Computed values

At the DFT (r2SCAN) level, AgPAsN (C2) shows a mean density of states in a window of roughly ±0.4 eV centred on EF of 0.049 states/eV per atom.
At the GFN1-xTB (tight binding) level, CuBr2 (C2/m) (remark: doubtful: it relaxed to a cell whose proportions differ from the given one's by over 8%) shows a mean density of states in a window of roughly ±0.2 eV centred on EF of 1.033 states/eV per atom and a ⟨vF⟩ of 1.921 10⁵ m/s.
According to DFT (r2SCAN), PdCo4Fe3 (Pm) has a magnetic moment per atom of 1.99 μB per atom.
At the hybrid DFT (HSE06) level, body-centered cubic Ag3PO4 (+0.8% uniaxial strain along [001]) shows a computed energy band gap of 1.79 eV.
At the DFT (r2SCAN) level, MgAuPd2 (P4_2/mmc) shows a mean density of states in a window of roughly ±0.4 eV centred on EF of 0.274 states/eV per atom.
According to DFT (r2SCAN), Cu2ZnSiTe4 (Fmm2) has an average volume per atom of 26.6 Å³/atom.
As measured, MnCoGe (Pnma) has a net moment of 1.29 μB/atom. According to DFT (r2SCAN), MnCoGe (Pnma) has a magnetic moment per atom of 1.32 μB per atom.
According to hybrid DFT (HSE06), TlK2PO4 (Imm2) has a computed min. direct gap of 5.059 eV and a median energy of optical transitions of 11.20 eV.
At the PET-OMAD-S (machine-learned potential) level, Ti2RuSi2 (P4/mbm) (-1.6% uniaxial strain along [100]) shows an E(ε) − E(0) of 1.683 meV per atom and a uniaxial normal stress (compression negative) of -2.372 GPa.
At the rVV10 level, C14H6Mn2O6 (P-1) (at 1.5 GPa) (remark: doubtful) shows a conduction-band effective mass of 5.94 m₀.
At the PET-MAD-S 1.6 (machine-learned potential) level, TiZr2Rh4Zn (R-3m) (remark: without LO-TO splitting) shows a top zone-centre optical mode of 273 1/cm.
According to HSE06+D3(BJ), C6H8F4Hg2N2 (P-1) (remark: doubtful) has a hole effective mass (harmonic mean over directions) of 1.712 m₀.
According to DFT (r2SCAN), Ag2SrSi2 (I4/mmm) (+2% biaxial strain in the (001) plane, other dimensions held) has a mean density of states in a window of roughly ±0.2 eV centred on EF of 0.306 states/eV per atom, an E(ε) − E(0) of 7.863 meV per atom and a ⟨σ∥⟩ (tension positive) of 3.041 GPa.
At the rev-vdW-DF2 level, Pb4SnSe4Te (R3m) shows an average volume per atom of 29.9 Å³/atom.
According to HSE06+BSE, ScYSe2O6F2 (Pm) (-0.8% biaxial strain in the (010) plane) has an Eb^exc of the direct-exciton ground state of 1.171 eV, an EX (lowest bright state) of 3.995 eV and a n at 589 nm including e–h interaction of 1.920.
According to hybrid DFT (HSE06), Ir2Mo5Nb (P-4m2) (remark: doubtful: it includes the strain energy of another functional's geometry) has a heat of formation of -0.15 eV per atom.
At the DFT (PBEsol) level, chalcopyrite MgGeAs2 shows a median energy of optical transitions of 3.322 eV.
According to hybrid DFT (HSE06), NaLiBeGeSe4 (I-4) (-1% uniaxial strain along [001]) has a unit-cell edge length a of 6.234 Å, a cell length c of 9.481 Å, a mass per unit volume of 3.852 g/cm3, an average distance from each atom to its closest neighbor of 2.385 Å, a shortest center-to-vertex distance in the Se coordination polyhedron of 2.248 Å and a longest Se–X distance (X = first-shell neighbor) of 2.833 Å.
According to HSE06+D3(BJ), C18H14O2Se2 (P-1) (+1.5% biaxial strain in the (010) plane, other dimensions held) (remark: doubtful) has a hole effective mass (harmonic mean over directions) of 1.605 m₀.
According to DFT (r2SCAN), ZrSrN2 (I-42d) (at 4.5 GPa) has an average volume per atom of 16.9 Å³/atom.
At the DFT (PBEsol) level, ZnAc2O4 (I4/mmm) (+1% biaxial strain in the (001) plane) shows a conduction-band effective mass of 0.49 m₀.
According to hybrid DFT (HSE06), InNb8 (I4/mmm) has an incompressibility of 168 GPa.
Experimentally, unstrained BaO (NaCl structure, Fm-3m) has a band gap of 3.98 eV (2 K, direct, at X). At the evGW0@r2SCAN level, NiAs-type BaO (P63/mmc) (-0.8% biaxial strain in the (11-20) plane) shows a computed energy band gap of 3.93 eV.
According to vdW-DF-cx, SnCo2Cr (Fm-3m) has a magnetic moment per atom of 1.00 μB per atom.